{"formula": "HfO2", "case": "(100) film, about 9 Å thick, with Sn for the outermost Hf", "xc": "DFT-PBE", "VBM depth below vacuum [eV]": 5.5}
{"formula": "rock salt lead monoselenide", "sg": "Fm-3m", "case": "(001)-oriented surface, d_slab = 9.4 Å", "xc": "DFT-PBE", "EA [eV]": 3.7, "experiment": "PbSe (Fm-3m): electron affinity 4.2 eV"}
{"formula": "2H graphite (carbon)", "case": "freestanding sheet, number of layers: 4", "xc": "rev-vdW-DF2", "remark": "doubtful", "E_vac − EF [eV]": 4.5, "experiment": "C (graphene, P63/mmc): work function 4.5 eV (monolayer, UPS)"}
{"formula": "Au2CdGe2Na", "sg": "Imm2", "case": "(100)-oriented surface, d_slab = 8.6 Å", "xc": "DFT-PBE", "E_vac − EF [eV]": 3.9}
{"formula": "TiSiO4", "sg": "Pmc21", "case": "(010) surface, 15.3 Å film", "xc": "SCAN", "calculated energy gap [eV]": 3.5}
{"formula": "CdPbTi2", "sg": "Pmmm", "case": "Mg-for-Cd substitution (MgCd), 1 out of 8", "xc": "SevenNet-l3i5 (machine-learned potential)", "substitutional energy [eV]": 0.1}
{"formula": "YScTaNbO8", "sg": "P2", "xc": "WC", "remark": "doubtful: it includes the strain energy of another functional's geometry", "E_f [eV atom⁻¹]": -3.2}
{"formula": "NbS4Se4W3", "sg": "Pm", "xc": "GFN1-xTB (tight binding)", "density of states N(E) averaged over approximately EF ± 0.4 eV [states/eV per atom]": 0.331}
{"formula": "ordered MoS1.5Se0.5", "case": "P-for-S substitution (PS) (site 2 of 3) in a sheet, 16.7% P-doped", "xc": "DFT (LDA)", "remark": "doubtful", "E_vac − EF [eV]": 5.9}
{"formula": "Ni3Cu3Al2", "sg": "R-3m", "case": "(11-20) surface, 8.1 Å film", "xc": "r²SCAN+rVV10", "remark": "doubtful: it includes the strain energy of another functional's geometry", "E_surf [J m-2]": 2.1}
{"formula": "ordered Sn0.5Ge0.5", "sg": "Cm", "case": "Sb-for-Ge substitution (SbGe) (site 1 of 5), 1 out of 15", "xc": "BLYP", "density of states N(E) averaged over approximately EF ± 0.4 eV [states/eV per atom]": 0.197}
{"formula": "YSc4N5", "sg": "C2/m", "xc": "DFT-PBE", "remark": "doubtful: the gap is so narrow that the bands may be crossed or inverted", "calculated energy gap [eV]": 0.0}
{"formula": "PbPd3", "sg": "Pm-3m", "xc": "DFT-r2SCAN", "remark": "doubtful", "density of states N(E) averaged over approximately EF ± 0.4 eV [states/eV per atom]": 0.228}
{"formula": "tetragonal gamma-lithium aluminium oxide", "case": "Sn-for-Al substitution (SnAl), 1 out of 8", "xc": "DFT-r2SCAN", "substitutional energy [eV]": 6.5}
{"formula": "AlN", "sg": "F-43m", "case": "neutral N interstitial, 54-atom cell", "xc": "PBE+D4", "total spin moment ms of the cell [Bohr magnetons]": 1, "maximum spin magnetic moment on a single atom [Bohr magnetons]": 0.439}
{"formula": "GaInNSb", "sg": "P3m1", "case": "(11-20)-oriented surface, d_slab = 7.8 Å", "xc": "vdW-DF-C09", "calculated energy gap [eV]": 0.2}
{"formula": "LaRh3B", "sg": "Pm-3m", "case": "P substituting for B, 1 in 8", "xc": "DFT-PBEsol", "substitutional energy [eV]": -0.6}
{"formula": "Be3HgS2Se2", "sg": "R3m", "case": "(11-20)-oriented surface, d_slab = 7.3 Å", "xc": "DFT-PBE", "remark": "doubtful: it includes the strain energy of another functional's geometry", "E_surf [J m-2]": 0.1}
{"formula": "AuPd2", "sg": "Immm", "case": "neutral Pd on the Au site (PdAu), 27-atom simulation cell, Au-rich chemical potentials", "xc": "PET-MAD-S 1.6 (machine-learned potential)", "formation energy E_f [eV]": 0.3}
{"formula": "chalcopyrite copper indium selenide", "case": "(110)-oriented surface, d_slab = 6.2 Å", "xc": "DFT-PBE", "calculated min. direct gap [eV]": 0.932, "experiment": "bulk CuInSe2 (chalcopyrite, I-42d): band gap 1.04 eV (single crystal, 300 K, spectroscopic ellipsometry)"}
{"formula": "Pb3Cd2Se5", "sg": "C2/m", "xc": "DFT-PBEsol", "average volume per atom [Å³/atom]": 26}
{"formula": "alpha-niobium hemicarbide", "sg": "Pnma", "xc": "DFT-r2SCAN", "average volume per atom [Å³/atom]": 14}
{"formula": "HfTiSe4", "case": "sheet", "xc": "DFT-HSE06", "VBM depth below vacuum [eV]": 5.8}
{"formula": "LiBiO3 (lithium bismuthate)", "sg": "R-3c", "case": "(11-20)-oriented surface, d_slab = 8.2 Å", "xc": "MACE-MPA-0 (machine-learned potential)", "E_surf [J m-2]": 0.8}